Computed values

r2SCAN gives VPt4Si5 in P3m1 (+2.4% biaxial strain in the (0001) plane) a lattice constant a of 4.027 Å, a lattice constant c of 11.85 Å, a density of 9.694 g/cm³, a mean distance to the nearest neighbour of 2.456 Å, a shortest distance from Pt to its first shell of neighbours of 2.393 Å and a longest distance from Pt to its first shell of neighbours of 2.865 Å. As measured, BaTiO3 (Amm2) has a = 3.99, b = 5.669, c = 5.682 Å (diffraction, on the paper's own axes). As measured, BaTiO3 (P4mm) has a density of 6.017 g/cm³. PBEsol gives orthorhombic BaTiO3 a lattice constant a of 3.956 Å, a lattice constant b of 5.673 Å, a lattice constant c of 5.695 Å, a density of 6.058 g/cm³ and a mean distance to the nearest neighbour of 2.068 Å. Experimentally, C9H9ClO3 (P21) has a = 6.377, b = 6.972, c = 10.514 Å (122 K, on the paper's own axes). r2SCAN+D3(BJ) predicts that C9H9ClO3 in P2_1 (at 0.5 GPa) has a lattice constant a of 6.094 Å, a lattice constant b of 6.809 Å, a density of 1.588 g/cm³, a mean distance to the nearest neighbour of 1.160 Å, a shortest distance from H to its first shell of neighbours of 1.011 Å and a longest distance from H to its first shell of neighbours of 1.091 Å. PBEsol gives ordered CuIn0.5Ga0.5SeTe in C2 a lattice constant a of 8.314 Å, a lattice constant b of 11.76 Å, a lattice constant c of 5.878 Å, a density of 5.909 g/cm³, a mean distance to the nearest neighbour of 2.479 Å and a β of the conventional cell of 134.9 °.